DFT results

- Cu$_3$VTe$_3$Se in R3m: hybrid DFT (HSE06) calculated band-gap energy 1.1 eV
- YTh$_3$As$_4$ in Pm$\bar{3}$m: DFT (r2SCAN) G-modulus 54 GPa, Young's modulus E 137 GPa
- Nb2RuIr3 in Cmmm: DFT (r2SCAN) G-modulus 150 GPa, Young's modulus E 386 GPa
- (01$\bar{1}$2) Ca$_3$IrO$_6$ surface in R$\bar{3}$: DFT (r2SCAN) (remark: on (01−12), next to Ca and O) E$_a$(H$_2$* dissociation, r2SCAN) 0.20 eV, r2SCAN energy of H$_2$ fragments coadsorbed on neighboring sites -0.48 eV, r2SCAN transition-state energy for H$_2$ dissociation -0.02 eV
- (10$\bar{1}$) sodium iridate surface in C2/m: DFT (r2SCAN) surface energy 0.9 J/m2
- Fe$_{15}$Ir in Pm$\bar{3}$m: DFT (r2SCAN) ΔE$_f$ 0.0 eV per atom
- Cu8CrSn3Se4S8 in Cm: DFT (r2SCAN) volumetric mass density 5.05 g/cm³, decomposition energy ΔE$_d$ (compound minus competing phases) 61 meV/atom, cohesive energy of the solid 3.66 eV per atom, total DOS at the Fermi energy 0.14 per eV per atom
- (130) Sc$_4$GeS$_2$ surface in Cmcm: DFT (r2SCAN) (remark: on (130), next to Sc) E$_a$(NH$_3$* dissociation, r2SCAN) 0.79 eV, r2SCAN energy of NH$_3$ fragments coadsorbed on neighboring sites -2.45 eV, r2SCAN transition-state energy for NH$_3$ dissociation -0.294 eV
- Ag2In2GeS6 in Cc: hybrid DFT (HSE06) calculated band-gap energy 2.0 eV [experiment: band gap = 2.3 eV (monoclinic)]
- NaLiZnTe$_2$ in P3m1: r2SCAN+rVV10 bulk modulus B 30 GPa
- Ge$_5$As$_2$Te$_8$ in C2: r2SCAN+rVV10 net spin moment 0.0 μ_B/atom
- spinel CdRh$_2$O$_4$: r2SCAN+rVV10 net spin moment 0.0 μ_B/atom
- (100) Ba$_2$Ag$_2$Sn surface in Immm, slab: large: DFT (r2SCAN) E$_{ads}$ of H$_2$O (r2SCAN) -0.80 eV, E$_{ads}$ of NH$_3$ (r2SCAN) -0.60 eV, H$_2$O adsorption energy minus NH$_3$ adsorption energy with the r2SCAN meta-GGA functional -0.203 eV
- (105) TaRu$_5$Si$_4$ surface in P4/mmm: DFT (r2SCAN) E$_{ads}$ of H$_2$O (r2SCAN) -1.04 eV, E$_{ads}$ of NH$_3$ (r2SCAN) -1.51 eV, H$_2$O adsorption energy minus NH$_3$ adsorption energy with the r2SCAN meta-GGA functional 0.461 eV
- Sc4Co3Ru in P4/mmm, double counting: fixed, kelvin: 600: r2SCAN+DMFT at 600 K with a fixed double counting, paramagnetic paramagnetic DMFT band gap 0.0 eV, DMFT quasiparticle mass enhancement m*/m$_b$ 1.25, linear specific-heat coefficient γ (DMFT, per f.u.) 10.5 mJ/(mol K²), DMFT long-time local moment along one axis in the paramagnetic state, maximum over sites 0.14 μB, largest equal-time local moment ⟨m_z²⟩^(1/2) from dynamical mean-field theory (DMFT) 1.38 μB
- PaPt$_3$ in P6$_3$/mmc: DFT (r2SCAN) volume per atom 18 Å³ per atom
- Ti$_4$Ni$_2$P$_3$ in Amm2: DFT (r2SCAN) ΔE$_f$ -1.1 eV per atom
- CsCl-type CuBe: r2SCAN+rVV10 net spin moment 0.0 μ_B/atom
- D03-ordered Fe$_3$Co, interstitial O: DFT (r2SCAN) excess volume of the cell with one added O atom over the pristine cell 11.9 Å^3, net cell magnetic moment change ΔM for one added O atom 1.72 μB
- (010) BaMg$_2$O$_3$ surface in Cmc2$_1$: DFT (r2SCAN) ionization potential 4.3 eV
- Nb4As3 in Cmcm, (113) surface: DFT (r2SCAN) surface energy 1.6 J/m2
- germanium diiodide in R$\bar{3}$m: r2SCAN+rVV10 volumetric mass density 5.04 g/cm³, decomposition energy ΔE$_d$ (compound minus competing phases) -36 meV/atom, cohesive energy of the solid 2.61 eV per atom [experiment: GeI2 (P-3m1): cohesive energy = 2.31 eV per atom (heats of formation)]
- Zr3TaN4 in Pm-3m: DFT (r2SCAN) G-modulus 155 GPa, Young's modulus E 394 GPa
- Fe5Ni in Cmmm: DFT (r2SCAN) ΔE$_f$ -0.1 eV per atom
- CoTcSb2O6 in C2/c, (111) surface: r2SCAN+U adsorption energy E$_{ads}$ of H$_2$O on a surface metal or metalloid cation -1.05 eV, adsorption energy E$_{ads}$ of CO on a surface metal or metalloid cation -0.99 eV, E$_{ads}$(CO) − E$_{ads}$(H$_2$O) on a metal or metalloid ion 0.06 eV
- LiCaN in Pnma: hybrid DFT (HSE06) calculated smallest direct band-gap energy E$_g$,dir 2.41 eV, volumetric mass density 2.40 g/cm³, decomposition energy ΔE$_d$ (compound minus competing phases) -37 meV/atom
- rock salt zirconium carbide in Fm$\bar{3}$m: r2SCAN+rVV10 volume per atom 13 Å³ per atom [experiment: volume = 12.98 Å³/atom (298 K, diffraction)]
- LiNiSb$_2$ in P$\bar{3}$m1: DFT (r2SCAN) ΔE$_f$ -0.4 eV per atom
- Sr$_2$YSbO$_6$ in P2$_1$/c: hybrid DFT (HSE06) HSE06 conduction-band complexity factor 1, m$_e$* (HSE06, lightest direction) 0.41 m_0, effective mass m* of electrons along the axis of largest mass from the HSE06 hybrid functional 0.43 m_0, min[E$_{CB2}$(k) − E$_{CB1}$(k)] for k near the CBM (HSE06) 0.20 eV, assured Fermi surface complexity factor for electrons from HSE06 1, assured electron density-of-states effective mass (HSE06) 0.41 m_0
- Ba$_4$ZrO$_6$ in R$\bar{3}$c: hybrid DFT (HSE06) calculated smallest direct band-gap energy E$_g$,dir 4.58 eV
- copper metavanadate in P$\bar{1}$: r2SCAN+U volumetric mass density 3.96 g/cm³, decomposition energy ΔE$_d$ (compound minus competing phases) -3 meV/atom
- LiAg14In in I4/mmm: DFT (r2SCAN) volume per atom 17 Å³ per atom